formula; space group; case; functional; remark; result; experimental value
MnAu3(0001) surface; P6_3/mmc, No. 194; 11.7 Å film; LDA (VWN); "not the ground state; doubtful: it includes the strain energy of another functional's geometry"; surface energy per unit area 1.3 J m-2; -
YPdGa2; Cmcm, No. 63; neutral palladium-site vacancy (V_Pd), 32-atom cell, from the pure elements; PBEsol; -; ΔEf 2.6 eV; -
MgCdZnSe3; Imm2, No. 44; iron substituting for zinc (Fe_Zn), 1 in 5; DSH; doubtful: the step to a band edge, which was taken from another method's bands, may not hold here; "calculated largest gap near EF 2.933 eV; calculated HOMO-LUMO energy gap ΔEHL 2.933 eV"; -
LaMoN2; P4/mmm, No. 123; -; r2SCAN; -; bulk modulus B 191 GPa; -
FePtPd2; P4/mmm, No. 123; -; PBEsol+DMFT; -; "largest long-lived d-shell local moment in the paramagnetic state 2.926 μB; max. d-shell μ_inst 3.055 μB"; -
H-type La2Si2O7; -; yttrium substituting for lanthanum (Y_La) (site 1 of 4), 1 in 8; HSE06; -; "lattice parameter a 6.798 Å; b lattice parameter 6.887 Å; cell parameter along the c axis 12.50 Å; ⟨dNN⟩ (dopant site, 9-fold coordination) 2.616 Å; ΔV_atom/V_atom -0.701 %"; -
α-Ta2C; -; lanthanum substituting for tantalum (La_Ta), 1 in 18; MS0; -; electronic density of states near the Fermi level (within about 0.4 eV) 0.407 states/eV per atom; -
Cd3SnS2Se2; Pmm2, No. 25; -; vdW-DF-C09; -; electronic density of states near the Fermi level (within about 0.4 eV) 0.127 states/eV per atom; -
BaAl2Ti2O8; P-3, No. 147; neutral titanium-site vacancy (V_Ti), 26-atom cell; r2SCAN; -; "calculated largest gap near EF 2.711 eV; calculated HOMO-LUMO energy gap ΔEHL 0.000 eV"; -
MnP-type PtGe; -; -; HSE06; -; calculated bandgap energy 0.0 eV; band gap 0 eV (B31, a metal, no gap)
GdCu2Ge2; I4/mmm; (100) surface, 4.0 Å film; PET-OMat-S (machine-learned potential); -; surface energy per unit area 1.2 J m-2; -
AgMnSe2; R3m, No. 160; -; PBEsol+DMFT; not the ground state; "largest long-lived d-shell local moment in the paramagnetic state 3.813 μB; max. d-shell μ_inst 3.955 μB"; -
Fe3Al2Si3; P-1, No. 2; -; HSE06; -; "calculated largest gap near EF 0.995 eV; calculated HOMO-LUMO energy gap ΔEHL 0.995 eV"; band gap 0.18 eV (polycrystal, Arrhenius plot of resistivity)
Ag5Cu4; C2/m; Ni substituting for Ag (site 2 of 3), 1 in 20; PBEsol; -; substitution energy E_sub 0.4 eV; -
CoCu3Ni; Cm, No. 8; -; r2SCAN+rVV10; -; V/N 11 Å³/atom; -
Cd2ZnSeTe2(010) surface; Cm, No. 8; 8.8 Å film; r2SCAN-L; -; ionization potential 5.5 eV; -
ZrSeTe; C2/m; sheet, 1 layer; HSE06+D3(BJ); -; electron affinity 4.9 eV; -
Zr3RhCu2Al3; P-62m; -; r2SCAN; -; formation energy per atom -0.6 eV/atom; -
Cu2Al5; R-3m; neutral Al vacancy (next to 9 Al and 3 Cu), 49-atom cell, Al-rich; MACE-MPA-0 (machine-learned potential); -; ΔEf 0.7 eV; -
TaCrB4(11-20) surface; P6/mmm, No. 191; 7.6 Å film; PBEsol; -; surface energy per unit area 3.0 J m-2; -
Ba2SrFeO6(100) surface; I4/m, No. 87; 11.8 Å film; HSE06; -; ionization potential 4.4 eV; -
HfSe2; R-3m; -; r2SCAN+D3(BJ); -; "lattice parameter a 3.747 Å; ρ 7.245 g/cc; average distance from each atom to its closest neighbor 2.663 Å; average bond length from Hf to its 6 closest atoms 2.663 Å"; HfSe2 (P-3m1): density 7.46 g/cm³
ordered HfVSi0.75Ge0.25; Amm2, No. 38; -; r2SCAN; -; formation energy per atom -0.7 eV/atom; -
Y3Sc2; -; (001) slab, about 8 Å thick ({11-21} on the underlying hexagonal axes), with La for the outermost Sc; PBEsol; -; "average distance from each atom to its closest neighbor 3.228 Å; thickness d from the bottommost to the topmost atom 7.668 Å; distance from a substituted site to the nearest host atom in the film 3.190 Å"; -